Simulation summary

Task: estimate the HSE06@PBE result for Na2HPO4 [P21] (+1% uniaxial strain along [010]).
Answer: computed bandgap energy 6.8 eV

Task: estimate the DFT-LDA result for Co3NiTe4 [#10].
Answer: electronic density of states near the Fermi level (within about 0.2 eV) 0.918 states/eV per atom

Task: estimate the GGA-PBE result for MgZnO2 [R-3m] (+2.25% biaxial strain in the (0001) plane, other dimensions held).
Answer: average electron effective mass 0.25 m_0

Task: estimate the GGA-PBEsol result for ordered HgS0.2Se0.8 [#160] (-1% strain applied along the [0001] axis).
Answer: avg. transverse strain ε_T 0.319 %

Task: estimate the PET-OMat-S (machine-learned potential) result for CoPtNi2 [#160].
Answer: C44 80.13 GPa, isotropic Poisson ratio (VRH) 0.296, longitudinal wave speed c_L in a polycrystal 5.182 km s⁻¹, polycrystalline transverse sound velocity 2.789 km s⁻¹ and Debye characteristic temperature from elastic data 401.3 K

Q: What does PET-OMat-S (machine-learned potential) give for Ni2Cu3Al3 [P4mm]?
A: The ΔE_f is -0.2 eV/atom.

Q: What does GGA-PBEsol give for D019 Ti3Ga [#194] (biaxial ε_∥ = +0.75%, (0001) plane)?
A: The lowest zone-center optical phonon frequency (negative if imaginary) is 133.0 cm⁻¹.

Task: estimate the PBE+D3(BJ) result for ε-InSe [P-6m2] (-1% biaxial strain in the (0001) plane).
Answer: cell length a 3.984 Å, cell length c 16.68 Å, mass density 5.614 g cm⁻³, nearest-neighbor distance averaged over all atoms 2.646 Å, smallest first-neighbour distance of selenium 2.646 Å and maximum first-shell bond length around selenium 2.647 Å
Experiment gives unstrained InSe (P-6m2) a = 4.005, c = 16.64 Å (X-ray diffraction). Experiment gives unstrained InSe (phase not stated) a density of 5.55 g/cm³.

Q: What does GGA-PBEsol give for GaInPSb [#160]?
A: The cell length a is 4.239 Å, the cell length c is 20.74 Å, the mass density is 5.206 g cm⁻³, the nearest-neighbor distance averaged over all atoms is 2.476 Å, the smallest first-neighbour distance of antimony is 2.617 Å and the maximum first-shell bond length around antimony is 2.819 Å.

Q: What does PET-MAD-S 1.6 (machine-learned potential) give for Ag5CuSb2 [#25]?
A: The lowest zone-center optical phonon frequency (negative if imaginary) is 32.56 cm⁻¹.

Task: estimate the r2SCAN meta-GGA result for GeO2 [P6222] (on the lattice of TiO2).
Answer: average electron effective mass 0.30 m_0

Q: What does WC give for MgAl2CGe [#156] (+1.2% strain applied along the [0001] axis)?
A: The electronic density of states near the Fermi level (within about 0.2 eV) is 0.178 states/eV per atom.